polar orthorhombic (Pca21) HfO2 with Er on 12.5% of the cation sites and compensating vacancies on 3.12% of the O sites (stress-free, one quasi-random Hf28Er4O62 cell) was studied in GGA-PBEsol (remark: not checked against measurements), where its lattice parameter a equals 5.237 angstrom, its lattice constant b equals 5.052 angstrom and its c-axis lattice parameter equals 5.101 angstrom.
Within LDA, zinc blende AlN with Mg on 25% of the cation sites and Hf on 25% of the cation sites (stress-free, one quasi-random Al24Mg12Hf12N48 cell) (remark: not checked against measurements) is found to have a lattice parameter a of 4.555 angstrom.
planar-constrained hexagonal h-Ga$_{0.75}$Sc$_{0.25}$N with 4.17% of the cations replaced by Gd (fully relaxed, single Ga$_{34}$Sc$_{12}$Gd$_2$N$_{48}$ SQS) was studied in GGA-PBEsol (remark: not checked against measurements), where its lattice parameter a equals 3.448 angstrom and its c-axis lattice parameter equals 4.593 angstrom.
wz-ZnO with a cation-site Mg concentration of 16.7% ((0001)-oriented film at +1% biaxial strain, single Zn$_{40}$Mg$_8$O$_{48}$ special quasirandom structure) was studied in LDA (remark: not checked against measurements), where its lattice parameter a equals 3.227 angstrom and its c-axis lattice parameter equals 5.082 angstrom.
wurtzite GaN with Ca on 4.17% of the cation sites and Hf on 4.17% of the cation sites (stress-free, one quasi-random Ga44Ca2Hf2N48 cell) was studied in r2SCAN+rVV10 (remark: not checked against measurements), where its lattice parameter a equals 3.218 angstrom and its c-axis lattice parameter equals 5.204 angstrom.
Er-doped zinc-blende GaN (41.7% of cations replaced) (fully relaxed, single Ga$_{28}$Er$_{20}$N$_{48}$ SQS) was studied in LDA (remark: not checked against measurements), where its lattice parameter a equals 4.733 angstrom.
Within r2SCAN+rVV10, planar-constrained hexagonal h-AlN with 8.33% of the cations replaced by Gd (epitaxially strained to the (0001) plane of the wurtzite phase at +2% biaxial strain, single Al$_{44}$Gd$_4$N$_{48}$ SQS) (remark: not checked against measurements) is found to have a lattice parameter a of 3.232 angstrom and a c-axis lattice parameter of 4.441 angstrom.
Within LDA, wurtzite-type Zn$_{0.67}$Mg$_{0.33}$O containing Al at 4.17% of cation sites and charge-balancing cation vacancies at 2.08% of cation sites (fully relaxed, single Zn$_{29}$Mg$_{16}$Al$_2$O$_{48}$ SQS) (remark: not checked against measurements) is found to have a lattice parameter a of 3.200 angstrom and a c-axis lattice parameter of 5.103 angstrom.
Within GGA-PBEsol, a (100) superlattice of rutile TiO2 and ZrO2 (3 and 1 cation planes in turn, stress-free, space group P2, the ideal rutile cell's axes) (remark: not checked against measurements) is found to have a lattice parameter a of 4.658 angstrom, a lattice parameter b of 4.650 angstrom, a c-axis lattice constant of 3.048 angstrom, a V$_f$.u. of 33.01 Å^3 and a maximum deviation of the cell angles from 90° of 0.4 degrees.
Within RPBE, B33 ZrAl (a < c < b) is found to have a lattice parameter a of 3.388 angstrom, a lattice parameter b of 11.001 angstrom and a c-axis lattice parameter of 4.319 angstrom. In experiments on ZrAl (Cmcm), a = 3.353, b = 10.866, c = 4.266 Å (on the paper's own axes).
Within GGA-PBEsol, SrTiO$_3$ perovskite (2 Nb_Ti + 1 Sr vacancy per 8 f.u.) (zero-stress geometry in P2, lowest-energy atomic arrangement found, axes chosen so that a$_{pc}$ ≤ b$_{pc}$ ≤ c$_{pc}$) (remark: not checked against measurements) is found to have a lattice parameter a of 3.882 angstrom, a lattice parameter b of 3.892 angstrom, a c-axis lattice constant of 3.947 angstrom, a V$_f$.u. of 59.63 Å^3, an average cation–anion–cation bond angle between linked octahedra of 169.2 degrees and a maximum deviation of the cell angles from 90° of 0.1 degrees.
Within r2SCAN+rVV10, zb-GaN:Mg,Ti with Mg on 4.17% and Ti on 4.17% of cation sites (fully relaxed, single Ga$_{44}$Mg$_2$Ti$_2$N$_{48}$ SQS) (remark: not checked against measurements) is found to have a lattice parameter a of 4.502 angstrom.
Within LDA, wurtzite-structure AlN containing 8.33 at.% calcium and 8.33 at.% hafnium relative to total cations ((0001)-oriented film at -3% biaxial strain, single Al$_{40}$Ca$_4$Hf$_4$N$_{48}$ special quasirandom structure) (remark: not checked against measurements) is found to have a lattice parameter a of 3.090 angstrom and a c-axis lattice parameter of 5.125 angstrom.
Hf$_{0.5}$Zr$_{0.5}$O$_2$ (polar orthorhombic, Pca2_1) with Sc on 6.25% of cation sites and O-site vacancies of which 1.56% of O sites are compensating and 1.56% uncompensated (fully relaxed, single Hf$_{15}$Zr$_{15}$Sc$_2$O$_{62}$ SQS) was studied in r2SCAN+rVV10 (remark: not checked against measurements), where its lattice parameter a equals 5.244 angstrom, its lattice constant b equals 5.039 angstrom and its c-axis lattice parameter equals 5.066 angstrom.
wz-Al$_{0.75}$Sc$_{0.25}$N with a cation-site Ga concentration of 16.7% ((0001)-oriented film at 0% biaxial strain, single Al$_{28}$Sc$_{12}$Ga$_8$N$_{48}$ special quasirandom structure) was studied in r2SCAN+rVV10 (remark: not checked against measurements), where its lattice parameter a equals 3.228 angstrom and its c-axis lattice parameter equals 5.052 angstrom.
Within GGA-PBEsol, rock salt AlN with Hf on 8.33% of the cation sites and C on 8.33% of the anion sites (stress-free, one quasi-random Al44Hf4C4N44 cell) (remark: not checked against measurements) is found to have a lattice parameter a of 4.121 angstrom.